DFT results

formula & space group & system & functional & remark & result & expt. \\
\hline
Sn3Se4S2 & - & sheet & r²SCAN & - & cell length a 6.547 Å; lattice parameter b 11.34 Å; average nearest-neighbor distance ⟨d_NN⟩ 2.639 Å; height difference Δz between the highest and lowest atoms 3.180 Å; shortest center-to-vertex distance in the S coordination polyhedron 2.583 Å; longest center-to-vertex distance in the S coordination polyhedron 2.603 Å & - \\
vanadium hafnium tantalum selenide VHfTaSe₆ & P3m1, No. 156 & under biaxial strain of -1.5% in the (0001) plane & optB88-vdW & - & total magnetic moment per atom 0.1 μB per atom & - \\
PbBi2TiO6 & R3 & - & MACE-MPA-0+D3(BJ) (machine-learned potential) & - & second-order elastic constant C44 21.02 GPa; Poisson's ratio ν_H in the Hill approximation 0.413; aggregate compressional wave velocity V_P 3.405 km s⁻¹; transverse wave speed c_T in a polycrystalline solid 1.313 km s⁻¹; elastic Debye temperature θ_D 179.3 K & - \\
SnGeSi₂O₈ & Pm, No. 6 & under biaxial strain of -1.5% in the (001) plane & GGA-PBEsol & - & cell length a 4.296 Å; lattice parameter b 2.824 Å; c-axis length 9.033 Å; mass density 5.690 g cm⁻³; average nearest-neighbor distance ⟨d_NN⟩ 1.831 Å; shortest center-to-vertex distance in the Si coordination polyhedron 1.786 Å & - \\
intermetallic InAl₂Bi₃ & I4̄m2, No. 119 & - & GGA-PBEsol & - & atomic volume 34 Å³ per atom & - \\
Al₂AsBi & P3m1, No. 156 & - & r²SCAN & - & atomic volume 27 Å³ per atom & - \\
NaFeCrO4 & P4322 & - & r²SCAN & - & calculated gap between occupied and unoccupied bands at the sampled k-points (may overestimate the band gap, reported as 0 below 0.1 eV) 0.00 eV & - \\
intermetallic LiRhAl₂ & Fm3̄m, No. 225 & - & r²SCAN & - & electronic density of states near the Fermi level (within about 0.2 eV) 0.352 states/eV per atom; average electron speed at the Fermi level 8.628 10⁵ m/s; arithmetic mean of the Voigt and Reuss shear moduli 65.88 GPa; VRH Young's modulus 169.1 GPa; second-order elastic constant C11 172.4 GPa; second-order elastic constant C12 108.8 GPa & - \\
intermetallic Ru₃Ir & Imm2, No. 44 & under biaxial strain of +0.8% in the (100) plane & CHGNet 0.3.0 (machine-learned potential) & - & strain energy E_s 1.802 meV/atom; average in-plane stress (σ_xx + σ_yy)/2 (tensile > 0) 2.401 GPa & - \\
chalcopyrite CuGaTe₂ & I4̄2d, No. 122 & - & GGA-PBEsol & - & calculated min. direct gap 0.350 eV & band gap 1.23 eV (chalcopyrite) \\
Ba3HfTi2O9 & P4/mmm & - & GGA-PBE & doubtful & orientationally averaged effective hole mass (harmonic average) 1.217 m_0 & - \\
SiGe & Pmma, No. 51 & - & GGA-PBEsol & - & minimum optical phonon frequency ω_min at the Γ point (imaginary modes negative) 93.10 1/cm & - \\
potassium sodium aluminum telluride KNaAl₂Te₄ & I422, No. 97 & - & r²SCAN & - & E_f -0.9 eV atom⁻¹ & - \\
tungsten molybdenum sulfide WMo₂S₆ & P3m1, No. 156 & uniaxially strained by -2% along [112̄0] & PBE+D3(BJ) & doubtful & average electron effective mass 0.58 m_0 & - \\
BaCuOF & P4/nmm, No. 129 & - & SevenNet-0 (machine-learned potential) & without LO-TO splitting & ω_max(Γ) 321 1/cm & - \\
Ga2PAs & Cm & +2.4% biaxial strain in the (010) plane & GGA-PBEsol & - & strain energy E_s 11.71 meV/atom; average in-plane stress (σ_xx + σ_yy)/2 (tensile > 0) 3.646 GPa & - \\
Ru3PtNi3Ge4 & P3m1 & - & MACE-MPA-0 (machine-learned potential) & - & E_f -0.2 eV atom⁻¹ & - \\
niobium molybdenum nitride Nb₃Mo₅N₈ & Cm, No. 8 & - & PET-MAD-S 1.6 (machine-learned potential) & - & atomic volume 10 Å³ per atom & - \\
Cs₂SnBrClI₄ & I4mm, No. 107 & (001) biaxial strain, ε_∥ = +3%, ε_⊥ = 0 & HSE03 & - & calculated min. direct gap 1.364 eV & - \\
B1 ScN & - & - & SevenNet-l3i5 (machine-learned potential) & - & aggregate compressional wave velocity V_P 9.521 km s⁻¹; transverse wave speed c_T in a polycrystalline solid 5.740 km s⁻¹; elastic Debye temperature θ_D 837.9 K & Debye temperature 721 K \\
SnSSe & C2/m & +0.5% uniaxial strain along [010] & PBE0@PBE & - & calculated band gap 2.0 eV & SnSSe (alloy, P-3m1): band gap 1.59 eV (nanostructure, diffuse reflectance) \\
indium gallium selenide InGaSe₂ & I4/mcm, No. 140 & uniaxially strained by +2.4% along [100] & DFT-LDA & - & atomic volume 24 Å³ per atom & - \\
hafnium zirconium nitride Hf₂Zr₃N₅ & R3̄m, No. 166 & uniaxially strained by +1.2% along [11̄00] & GGA-PBEsol & - & electronic density of states near the Fermi level (within about 0.2 eV) 0.341 states/eV per atom; strain energy E_s 1.730 meV/atom; uniaxial stress (+ tensile, − compressive) 4.170 GPa & - \\
intermetallic Co₂AuCu₃Sn₆ & P312, No. 149 & uniaxially strained by +2.4% along [112̄0] & MACE-MPA-0 (machine-learned potential) & - & strain energy E_s 2.449 meV/atom; uniaxial stress (+ tensile, − compressive) 1.694 GPa & - \\
MnSe & P63/mmc & +1% biaxial strain in the (10-10) plane & GGA-PBEsol & - & total magnetic moment per atom 0.0 μB per atom & - \\
InCu7O4 & C2/m & -1% uniaxial strain along [001] & DFT-LDA & - & calculated band gap 0.5 eV & - \\
Ge₂As₂Te₅ & P3̄m1, No. 164 & uniaxially strained by +3% along [112̄0] & PBE0@PBE & doubtful: the step to a band edge, which was taken from another method's bands, may not hold here & calculated min. direct gap 1.053 eV & - \\
HfZrSe₂Te₂ & Pm, No. 6 & uniaxially strained by -1.6% along [001] & PBE+D3(BJ) & - & calculated band gap 0.0 eV & - \\
bismuth ruthenium titanium oxide Bi₂RuTiO₆ & R3̄, No. 148 & - & PET-OMat-S (machine-learned potential) & - & bulk modulus K 134 GPa & - \\
Nb2S5 & I4/mmm & - & SevenNet-0 (machine-learned potential) & - & second-order elastic constant C44 8.72 GPa & - \\
La2RuTiO6 & R-3 & - & PET-OMat-S (machine-learned potential) & - & atomic volume 12 Å³ per atom & - \\
Ga₂CS & R3m, No. 160 & uniaxially strained by +2% along [0001] & GW (G0W0@PBE) & - & calculated min. direct gap 1.850 eV & - \\